Calculated properties

Compound & Symmetry & Case & Method & Remark & Volume [A^3/atom] & lab value \\
\hline
NaScS$_2$ & R$\bar{3}$m, rhombohedral & - & PET-OMAD-S (machine-learned potential) & - & 19.7 & - \\
alpha-MgH$_2$ & P4$_2$/mnm, tetragonal & - & PBEsol & - & 10.0 & volume 10.27 Å³/atom (diffraction) \\
cubic perovskite BaRuO$_3$ & Pm$\bar{3}$m, cubic & - & PBE & doubtful & 13.5 & BaRuO3 (R-3m): volume 13.78 Å³/atom (diffraction) \\
B2 TiRu & - & external pressure of 4.5 GPa & r2SCAN & - & 14.1 & TiRu (Pm-3m) at ambient pressure: volume 14.47 Å³/atom (diffraction) \\
fluorite-type CoSi2 & Fm-3m & at 8 GPa & PBE & - & 12.3 & CoSi2 (Fm-3m) at ambient pressure: volume 12.87 Å³/atom (diffraction) \\
antifluorite Na$_2$Te & - & under uniaxial strain of -3% in the [001] direction & LDA & - & 30.0 & unstrained Na2Te (Fm-3m): volume 32.60 Å³/atom (diffraction) \\
half-Heusler LiAlSi & - & biaxially strained by +2% in the (110) plane & MACE-MPA-0 (machine-learned potential) & - & 17.7 & unstrained LiAlSi (F-43m): volume 17.38 Å³/atom (diffraction) \\
ZnO & F-43m & - & revPBE+D3(BJ) & - & 12.1 & ZnO (P63mc): volume 11.90 Å³/atom (293 K, diffraction) \\
AlTaCN & P3m1, trigonal & - & PET-MAD-S 1.6 (machine-learned potential) & - & 12.5 & - \\
NiRuAl2 & P4/mmm & - & r2SCAN & - & 12.6 & - \\
VZn3 & Pm-3m & at 4 GPa & LDA & - & 12.4 & VZn3 (Pm-3m) at ambient pressure: volume 14.24 Å³/atom (diffraction) \\
CdHgSe2 & P-4m2 & - & PBEsol & - & 28.6 & - \\
NiB & Cmcm & -2.4% biaxial strain in the (100) plane & PBEsol & - & 7.7 & unstrained NiB (Cmcm): volume 8.02 Å³/atom (diffraction) \\
zincblende CdSe & - & external pressure of 4.5 GPa & Stillinger-Weber (force field) & - & 25.7 & CdSe (P63mc) at ambient pressure: volume 28.05 Å³/atom (diffraction) \\
CsCl-type RhAl & - & - & PBE & - & 13.5 & - \\
GeSi$_3$ & R3m, rhombohedral & - & r2SCAN & - & 20.7 & - \\